DFT results

Q: What does revPBE give for scheelite lithium yttrium fluoride?
A: The elastic constant C33 is 134 GPa, the elastic constant C44 is 33.7 GPa and the elastic constant C66 is 23.3 GPa.
In the lab, it shows a C33 of 156 GPa (ultrasonic), a C44 of 40.9 GPa (single crystal) and a C66 of 17.7 GPa (ultrasonic).